1. Gd6PdGa3 (No. 12): r2SCAN maximum local moment m_max 7.68 Bohr magnetons, volume magnetization μ0M 2.26 T, unsigned degree of spin polarisation at EF 32 %, magnetic energy difference ΔE = E_other − EFM (lowest-energy other order) 41 meV per magnetic atom
2. CeNbO4 (No. 88): PBE maximum local moment m_max 0.92 Bohr magnetons, volume magnetization μ0M 0.14 T, magnetic energy difference ΔE = E_other − EFM (lowest-energy other order) 2 meV per magnetic atom
3. FeTiF7 (No. 74): r²SCAN+U maximum local moment m_max 4.09 Bohr magnetons, volume magnetization μ0M 0.00 T, magnetic energy difference ΔE = E_other − EFM (lowest-energy other order) -45 meV per magnetic atom
4. MgNi11 (No. 12): r2SCAN maximum local moment m_max 0.82 Bohr magnetons, volume magnetization μ0M 0.64 T, unsigned degree of spin polarisation at EF 68 %, magnetic energy difference ΔE = E_other − EFM (lowest-energy other order) 89 meV per magnetic atom
5. SrRu2O6 (No. 162): r2SCAN maximum local moment m_max 1.41 Bohr magnetons, volume magnetization μ0M 0.00 T, magnetic energy difference ΔE = E_other − EFM (lowest-energy other order) -207 meV per magnetic atom [measured: ordered moment 1.34 μB (for Ru, 40 K, neutron powder diffraction)]
6. Cs2AgFeF6 (No. 225): r²SCAN+U maximum local moment m_max 4.08 Bohr magnetons, volume magnetization μ0M 0.00 T, magnetic energy difference ΔE = E_other − EFM (lowest-energy other order) -5 meV per magnetic atom
7. GdY3S3 (No. 221): r2SCAN maximum local moment m_max 7.01 Bohr magnetons, volume magnetization μ0M 0.00 T, unsigned degree of spin polarisation at EF 0.0 %, magnetic energy difference ΔE = E_other − EFM (lowest-energy other order) -36 meV per magnetic atom
8. Co3F8 (No. 12): r²SCAN+U maximum local moment m_max 3.08 Bohr magnetons, volume magnetization μ0M 0.43 T, magnetic energy difference ΔE = E_other − EFM (lowest-energy other order) -51 meV per magnetic atom
9. NbV2Si (No. 40): r2SCAN maximum local moment m_max 0.37 Bohr magnetons, volume magnetization μ0M 0.19 T, unsigned degree of spin polarisation at EF 44 %, magnetic energy difference ΔE = E_other − EFM (lowest-energy other order) 4 meV per magnetic atom
10. Rb2CuCoCl6 (P4/mmm): r²SCAN+U+rVV10 maximum local moment m_max 2.65 Bohr magnetons, volume magnetization μ0M 0.11 T, unsigned degree of spin polarisation at EF 58 %, magnetic energy difference ΔE = E_other − EFM (lowest-energy other order) 25 meV per magnetic atom
11. LiFeZnP2 (No. 49): r2SCAN maximum local moment m_max 2.94 Bohr magnetons, volume magnetization μ0M 0.00 T, magnetic energy difference ΔE = E_other − EFM (lowest-energy other order) -360.2 meV per magnetic atom
12. Pb2FeWO6 (No. 148): r²SCAN+rVV10 maximum local moment m_max 3.62 Bohr magnetons, volume magnetization μ0M 0.37 T, unsigned degree of spin polarisation at EF 100 %, magnetic energy difference ΔE = E_other − EFM (lowest-energy other order) 19 meV per magnetic atom
13. Co2B2O5 (C2): r²SCAN+U maximum local moment m_max 2.50 Bohr magnetons, volume magnetization μ0M 0.00 T, magnetic energy difference ΔE = E_other − EFM (lowest-energy other order) -22 meV per magnetic atom
14. Ag3NiF6 (No. 51): r²SCAN+U maximum local moment m_max 1.72 Bohr magnetons, volume magnetization μ0M 0.00 T, magnetic energy difference ΔE = E_other − EFM (lowest-energy other order) -74 meV per magnetic atom
15. GdRu4Sn6 (No. 121): r2SCAN maximum local moment m_max 7.10 Bohr magnetons, volume magnetization μ0M 0.36 T, unsigned degree of spin polarisation at EF 3 %, magnetic energy difference ΔE = E_other − EFM (lowest-energy other order) -4 meV per magnetic atom
16. SrCaMnP2 (Cc): r2SCAN maximum local moment m_max 3.88 Bohr magnetons, volume magnetization μ0M 0.00 T, magnetic energy difference ΔE = E_other − EFM (lowest-energy other order) -129 meV per magnetic atom